CuAlSe2 (P42/m), +1.5% biaxial strain in the (001) plane | r2SCAN meta-GGA | volume 27.1 Å³ per atom [experimental value: unstrained CuAlSe2 (I-42d): volume 21.54 Å³/atom (diffraction)]
TiMoAu (P4/nmm), on the lattice of TiNbAu | HSE06 hybrid DFT | computed band gap 0.00 eV
ZrTaZn4 (F-43m) | DFT (PBEsol) | formation energy -0.19 eV per atom
MgHg2S3 (Imm2) | DFT (PBEsol) | computed band gap 0.54 eV
Cs2H4AsP (Imm2) | PET-OMat-S+D3(BJ) (machine-learned potential) | shear modulus (Hill average) 8.48 GPa | Young's modulus (Hill average) 20.82 GPa | highest zone-centre vibration of the computed cell 2227 cm⁻¹ | Poisson's ratio (Hill average) 0.228 | longitudinal speed of sound in a polycrystal 2.620 km/s | transverse speed of sound in a polycrystal 1.556 km/s
Ba2HfS4 (I4/mmm), -2.25% biaxial strain in the (001) plane, other dimensions held | DFT (PBEsol) | computed band gap 0.65 eV
Cu2MnZrSe4 (Fmm2) | r2SCAN meta-GGA | volume 23.6 Å³ per atom
MgCdSTe (P3m1) | HSE06 hybrid DFT | computed smallest direct gap 1.550 eV
BaMgZn2Ga2 (P-3m1) | DFT (PBEsol) | resistivity at 300 K 29.1 μΩ cm
ScIn2AlN4 (P2/m) | DFT-LDA | computed band gap 0.96 eV
TiMo2CN2 (P3m1) | HSE06 hybrid DFT | computed band gap 0.00 eV
Ti2HfC (P63/mmc) | PET-OMAD-S (machine-learned potential) | lowest optical phonon at the zone centre (negative if imaginary) 39.13 cm⁻¹
CuAu3In8 (Pm-3m) | rMS-RPBEl | formation energy -0.23 eV per atom
LaMnSi2 (Cmcm) | DFT (PBEsol) (remark: without LO-TO splitting) | highest zone-center phonon frequency 411 cm⁻¹
In3BiPt (Cm) | PET-OMat-S (machine-learned potential) | highest zone-centre vibration of the computed cell 142.8 cm⁻¹
Al5PSb4 (I-4), +1.2% biaxial strain in the (001) plane | r2SCAN meta-GGA | strain normal to the (001) plane -1.150 %
ordered Cd0.375Zn0.625S (P3m1) | PET-OMat-S (machine-learned potential) | elastic constant C44 21.65 GPa | Poisson's ratio (Hill average) 0.317 | longitudinal speed of sound in a polycrystal 4.705 km/s | transverse speed of sound in a polycrystal 2.434 km/s | elastic Debye temperature 288.0 K
GaIn6P2As5 (R3m) | r2SCAN meta-GGA | lattice constant a 4.234 Å | lattice constant c 72.71 Å | density 5.274 g/cm³ | mean distance to the nearest neighbour 2.562 Å
MoCoRh5Ga (Pmmm) | DFT (PBEsol) | longitudinal speed of sound in a polycrystal 6.277 km/s | transverse speed of sound in a polycrystal 3.455 km/s | elastic Debye temperature 484.3 K
MgLaPdSi2 (F222) | HISS | computed band gap 0.00 eV
Pt6SnPb5 (R32), -1.5% biaxial strain in the (0001) plane | DFT (PBEsol) | lowest optical phonon at the zone centre (negative if imaginary) 52.70 cm⁻¹
YCuOSe (P4/nmm) | WC | computed smallest direct gap 1.134 eV [experimental value: optical gap 2.58 eV (polycrystal, bulk)]
RbLiS (P4/nmm) | DFT (PBEsol) | elastic Debye temperature 274.6 K
tetragonal BaTiO3, -0.8% biaxial strain in the (110) plane | r2SCAN meta-GGA (remark: doubtful: two programs disagree under PBEsol) | longest distance from Ti to its first shell of neighbours 2.249 Å
ordered In0.8Ga0.2N (Imm2) | PET-OMAD-S+D3(BJ) (machine-learned potential) | shear modulus (Hill average) 55.99 GPa | Young's modulus (Hill average) 148.8 GPa | Poisson's ratio (Hill average) 0.329 | Vickers hardness (empirical estimate) 8.455 GPa | longitudinal speed of sound in a polycrystal 5.628 km/s | transverse speed of sound in a polycrystal 2.842 km/s
KN3 (R-3m) | DFT-LDA | formation energy -0.37 eV per atom [experimental value: KN3 (I4/mcm): formation enthalpy -1.4 kJ/mol, or -0.00363 eV/atom (298 K)]
Sn2PbSSeTe (I4mm) | r2SCAN+SOC | energy of mixing from Pb3SSeTe and Sn3SSeTe in the I4mm structure -9.108 meV/atom
RuMo5Al2 (P-4m2) | DFT (PBEsol) (remark: without LO-TO splitting) | highest zone-center phonon frequency 364 cm⁻¹
Cu3MoAs2 (P-4m2) | PET-OMat-S (machine-learned potential) | bulk modulus 125 GPa
In3Ga3Sb2P4 (Cm), +0.8% biaxial strain in the (001) plane | HSE06 hybrid DFT | computed smallest direct gap 0.719 eV
MgAu2SnTe4 (I-4), on the lattice of MgAg2SnTe4 | HISS | computed smallest direct gap 0.406 eV
ZrPtGe (F-43m) | DFT-LDA | elastic constant C44 82.23 GPa | Poisson's ratio (Hill average) 0.326 | longitudinal speed of sound in a polycrystal 4.979 km/s | transverse speed of sound in a polycrystal 2.531 km/s | elastic Debye temperature 316.6 K